DFT results

At the r2SCAN meta-GGA level, Sr2Zn2OSe2F2 (space group I4/mmm) shows a mean atomic volume of 17 Å³ per atom.
According to r2SCAN-L, Pd₃CuIn₂ (space group P4/mmm, #123) has a mean atomic volume of 16 Å³ per atom.
According to HSE06 hybrid DFT, silicon-III (-2.4% (001) biaxial strain) has a mean atomic volume of 17 Å³ per atom. In the lab, unstrained Si (Ia-3) shows a volume of 18.26 Å³/atom (diffraction).
According to DFT-LDA, TiRuNiAl (space group F4̄3m, #216) has a mean atomic volume of 13 Å³ per atom.
At the vdW-DF level, Mg2PH (space group R-3m) shows a mean atomic volume of 21 Å³ per atom.
According to revTPSS, MgTlO₆Cl (space group P312, #149) has a mean atomic volume of 11 Å³ per atom.
According to MACE-MPA-0 (machine-learned potential), D022 VAl3 (space group I4/mmm) has a mean atomic volume of 14 Å³ per atom.
According to r2SCAN meta-GGA, Cs₃NbSe₃Te (space group R3m, #160) has a mean atomic volume of 42 Å³ per atom.
According to HSE06 hybrid DFT, AlB2-type ZrB2 (space group P6/mmm) (+1% biaxial strain in the (10-10) plane) has a mean atomic volume of 10 Å³ per atom. Experimentally, unstrained ZrB2 (P6/mmm) has a volume of 10.18 Å³/atom (diffraction).
According to r2SCAN meta-GGA, Ba3Te (space group C2/m) has a mean atomic volume of 59 Å³ per atom.
At the r2SCAN meta-GGA level, ordered Sn₀.₁₂₅Si₀.₈₇₅ (space group R3m, #160) shows a mean atomic volume of 22 Å³ per atom.
At the GGA-PBEsol level, Ca₂InGaN₂ (space group P4mm, #99) (external pressure of 6 GPa) shows a mean atomic volume of 16 Å³ per atom.
At the r2SCAN meta-GGA level, CdAlB₄ (space group P6/mmm, #191) (remark: doubtful) shows a mean atomic volume of 10 Å³ per atom.
At the HSE06 hybrid DFT level, pyrochlore Lu₂V₂O₇ (-2.4% strain applied along the [110] axis) shows a mean atomic volume of 11 Å³ per atom.
At the PET-OMat-S (machine-learned potential) level, Sc₂Ru₂Al (space group Immm, #71) (+1.6% (001) biaxial strain) shows a mean atomic volume of 18 Å³ per atom.
According to PET-MAD-S 1.6 (machine-learned potential), Mg2Zn2STe3 (space group Pmm2) has a mean atomic volume of 28 Å³ per atom.
At the GGA-PBEsol level, CaGeS2 (space group Pm) shows a mean atomic volume of 21 Å³ per atom.
According to GFN1-xTB (tight binding), Zr2S (space group P63/mmc) (-0.75% uniaxial strain along [0001]) has a mean atomic volume of 25 Å³ per atom.
At the DFT-LDA level, Sr₂HfAlO₆ (space group Fm3̄m, #225) shows a mean atomic volume of 12 Å³ per atom.
At the r2SCAN meta-GGA level, Sc₆InN₇ (space group Immm, #71) shows a mean atomic volume of 12 Å³ per atom.
At the SCAN level, zinc-blende ZnSe (space group F4̄3m, #216) (+0.5% strain applied along the [110] axis) shows a mean atomic volume of 22 Å³ per atom. When unstrained ZnSe (F-43m) is measured, the volume is 22.55 Å³/atom (diffraction).
According to r2SCAN meta-GGA, Al₃As₂Sb (space group I4̄m2, #119) has a mean atomic volume of 25 Å³ per atom.
At the r2SCAN meta-GGA level, ScZrGe2As2 (space group P4mm) shows a mean atomic volume of 19 Å³ per atom.
At the r2SCAN meta-GGA level, Zr₂In (space group P6₃/mmc, #194) shows a mean atomic volume of 22 Å³ per atom.